zincblende mercury selenide (space group #216)
functional: r²SCAN+rVV10
shear modulus of elasticity: 12.6 GPa
modulus of elasticity: 34.9 GPa
transverse contraction ratio: 0.39
calculated density: 8.00 g/cm³
bulk modulus −V(∂P/∂V): 53.4 GPa
elastic anisotropy (universal index): 1.8
measured: shear modulus = 14.8 GPa (isotropic average of measured elastic constants), Poisson's ratio = 0.361 (isotropic average of measured elastic constants), density = 8.239 g/cm³ (sphalerite, 298 K, X-ray density), bulk modulus = 51.6 GPa (zinc blende, high-pressure elastic constant measurement)

Ca3AgSn (space group Cmcm)
functional: r2SCAN
400–700 nm absorption cross section per volume of a sphere in water in the small-particle limit: 32 μm²/μm³
700–1350 nm absorption cross section per volume of a sphere in water in the small-particle limit: 5.9 μm²/μm³

ScSeAt (space group #59)
functional: r²SCAN+rVV10
V/N: 32 A^3/atom

BaAg2BiP (space group #129)
functional: r²SCAN+rVV10
V/N: 25 A^3/atom